Simulation summary

formula  symmetry  functional  formation enthalpy [eV atom⁻¹]  experiment
MnPd  Pm-3m  rVV10  -0.23  -
BiCu3S3  P212121  r²SCAN-L  -0.28  formation enthalpy = -209.9 kJ/mol (298 K, EMF)
L12 FePt3  -  BEEF-vdW, with its ensemble's spread  -0.21  formation enthalpy = -82.6 kJ/mol, or -0.214 eV per atom (give or take 0.024)
D024 ZrPd3  P6_3/mmc  r2SCAN meta-GGA  -0.85  formation enthalpy = -337.6 kJ/mol (powder, direct synthesis calorimetry)
Ba4Ag3Ge20  Pm-3n  revPBE+D3  -0.28  -
GaCl3  C2/m  r²SCAN0  -1.36  formation enthalpy = -525 kJ/mol (298 K, thermochemical tables)
double perovskite tricalcium tungstate  -  r²SCANh  -3.05  formation enthalpy = -2933 kJ/mol (298 K)
NbSbO4  Pna21  PBE+D3  -2.13  -
colquiriite lithium calcium aluminium fluoride  -  RPBE  -3.46  -
Hg3Se2Br2  C2/m  DFT (PBEsol)  -0.35  -
BaTi4O9  Pmmn  RPBE  -2.92  -
BaCrO4  Pnma  PBE0  -2.26  formation enthalpy = -1428 kJ/mol (298 K)
L12 YPd3  Pm-3m  PET-OMat (a learned potential that was trained on PBE), at its own relaxed structure and not DFT's  -0.87  formation enthalpy = -316 kJ/mol (give or take 0.067, by direct synthesis calorimetry)
tetragonal perovskite lead(II) titanate  -  r²SCAN, corrected for spin-orbit coupling  -2.48  formation enthalpy = -1198.7 kJ/mol (macedonite, 298.15 K)
orthophosphoric acid  P2_1/c  SCAN  -1.64  formation enthalpy = -306.2 kcal/mol (relative to white phosphorus)
SnGeS3  P21/c  DFT (PBE)  -0.40  -
szomolnokite (FeSO4·H2O)  C2/c  r²SCAN+rVV10  -1.39  formation enthalpy = -297.3 kcal/mol for FeSO4(H2O) (szomolnokite)
indium monoantimonide  -  HSE06 hybrid DFT  -0.23  formation enthalpy = -29.3 kJ/mol (zincblende, 298 K)
iron(III) selenite  P6_3/m  DFT (PBEsol)  -0.95  Fe2(SeO3)3 (phase not stated): formation enthalpy = -1706.2 kJ/mol (298 K)
cesium sulphate  Pnma  vdW-DF2  -1.94  formation enthalpy = -339.38 kcal/mol, or -2.1024 eV/atom (II, single crystal)
CsCl-type CsBr  Pm-3m  optB88-vdW  -1.93  formation enthalpy = -94.3 kcal/mol, or -2.04 eV/atom (CsCl type, 298 K)
alpha-aluminium oxide hydroxide  -  revPBE+D3  -2.26  formation enthalpy = -999.4 kJ/mol (diaspore, 298.15 K)
cubic scandium sesquioxide  Ia-3  optB86b-vdW  -3.77  formation enthalpy = -1908 kJ/mol (cubic, 298 K)
orthorhombic ZnGeN2  Pna21  revTPSS  -0.17  -
Heusler Pd2HfAl  -  DFT (PBEsol)  -0.83  -
lithium hydride  Fm-3m  PET-MAD (a learned potential that was trained on r²SCAN), at its own relaxed structure and not DFT's  -0.47  formation enthalpy = -90.5 kJ/mol (fcc)
β-selenium(IV) chloride  -  r2SCAN meta-GGA  -0.44  formation enthalpy = -46.1 kcal/mol (298 K)
calcium wolframate  I4_1/a  r²SCAN+D4  -2.91  formation enthalpy = -1645 kJ/mol (298 K, Barin's thermochemical tables)
chalcopyrite copper aluminum selenide  -  rVV10  -0.61  -
orthorhombic dibarium silicate  Pnma  optB88-vdW  -3.26  formation enthalpy = -2287.8 kJ/mol (298 K)
chromous sulfide  C2/c  revTPSS  -0.53  formation enthalpy = -155.65 kJ/mol (monoclinic, 298 K)
olivine-type Mg2GeSe4  -  r²SCAN+rVV10  -0.99  -